| Crystal | Space group | Method | Result | experiment |
|---|---|---|---|---|
| RbKAsH | Cm | r²SCAN+rVV10 | magnitude of e²qQ/h at the K site 2.01 MHz; highest zero-field quadrupole resonance frequency of the K nuclei 1.01 MHz; V_zz at the As nucleus 26.9 ×10²¹ V/m²; As-site field-gradient asymmetry parameter 0.03; magnitude of e²qQ/h at the As site 202 MHz; highest zero-field quadrupole resonance frequency of the As nuclei 101 MHz | - |
| La2Mg5Ag5 | Pmmm | DFT (r2SCAN) | Bader volume averaged over La sites 26.7 Å3; Bader volume averaged over Mg sites 10.3 Å3; Bader volume averaged over Ag sites 33.2 Å3 | - |
| Cu5Zn7Ga | Imm2 | DFT (r2SCAN) | Cu 3d partial density of states at the Fermi level per eV per Cu atom 0.051; Zn 3d partial density of states at the Fermi level per eV per Zn atom 0.004; Ga 4s partial density of states at the Fermi level per eV per Ga atom 0.039; Ga 4p partial density of states at the Fermi level per eV per Ga atom 0.38 | - |
| cubic MnCo | Pm-3m | DFT (r2SCAN) | avg. Bader charge (Mn) 0.48 e; avg. Bader charge (Co) -0.48 e | - |
| tetragonal CsCdP | P4/nmm | r²SCAN+rVV10 | hole effective mass m_h* in the (001) plane 0.39 m_e; c-axis hole effective mass 5.0 m_e | - |
| SrMoF6 | C2/m | hybrid DFT (HSE06) | max. abs. magnetic moment per Mo atom (within atomic spheres) 1.10 Bohr magnetons | - |
| hexagonal CaNi2B | P6222 | DFT (r2SCAN) | avg. Bader charge (Ca) 1.33 e; avg. Bader charge (Ni) -0.39 e; avg. Bader charge (B) -0.55 e | - |
| tetragonal Y5Pd2Pt | I4/mcm | DFT (r2SCAN) | formation energy -0.8 eV/atom | - |
| cubic Rb2MnCl6 | Fm-3m | r²SCAN+U+rVV10 | volume 26 Å³/atom | volume = 26.45 Å³/atom (diffraction) |
| tetragonal PdAgZn14 | P4/mmm | DFT (r2SCAN) | reflectivity at 450 nm 72 %; reflectivity at 550 nm 81 %; reflectivity at 633 nm 81 %; reflectivity at 650 nm 81 % | - |
| Li2AgNiF6 | P1 | r²SCAN+U | n-type DOS effective mass 3.9 m_e; effective density of states in the conduction band at room temperature 2e+20 cm^-3; energy of the opposite-spin conduction band minimum above the CBM 3.87 eV; effective mass of holes 2.8 m_e; m_h* (DOS) 2.5 m_e; effective density of states at the valence band edge at room temperature 9.7e+19 cm^-3 | - |
| monoclinic Ca2Si5N8 | P21 | DFT (r2SCAN) | avg. Bader charge (Ca) 1.55 e; avg. Bader charge (Si) 3.19 e; avg. Bader charge (N) -2.38 e | - |
| tetragonal Y2ScIr4Ga3 | P-4m2 | DFT (r2SCAN) | avg. Bader charge (Y) 1.84 e; avg. Bader charge (Sc) 1.54 e; avg. Bader charge (Ir) -1.51 e; avg. Bader charge (Ga) 0.27 e | - |
| Rb4KCe3Se8 | R-3m | r²SCAN+rVV10 | net magnetization 0.1 μ_B/atom | - |
| orthorhombic Ce3RuSn6 | Cmcm | DFT (r2SCAN) | occupation n_5d per Ce atom 2.2; Ce 5d-band center vs. E_F (occupied states) -2.21 eV; occupation n_4f per Ce atom 1.1; Ce 4f-band center vs. E_F (occupied states) -0.42 eV; occupation n_4d per Ru atom 7.5; Ru 4d-band center vs. E_F (occupied states) -2.19 eV | - |
| monoclinic Ru2Rh4Pt3 | C2/m | DFT (r2SCAN) | Re(ε) at 633 nm -34; absorptive part ε_2 of the complex permittivity for 633 nm light 35 | - |